Computed values

r²SCAN run on LiH (Fm-3m) finished: cell volume per atom = 8 A^3/atom; vs experiment: volume 8.16 Å³/atom (diffraction)
r²SCAN run on Ag5Cu2La4 (P2/m, monoclinic) (remark: metallic, and in good metals electrons carry most of the heat) finished: B/G = 4.46, longitudinal wave speed c_L = 3.19 km/s, sound velocity v_T (shear mode) = 1.33 km/s, mean sound speed = 1.50 km/s, Debye temp. = 153 K, minimal lattice thermal conductivity (k_min) = 0.38 W/m-K
r²SCAN+U run on TiCrLaBaO6 (Pmma, orthorhombic) finished: valence-band separation E_v1 − E_v2 within the VBM spin channel = 0.00 eV
HSE06 run on InHCl4 (C2/c, monoclinic) finished: calculated energy gap = 5.1 eV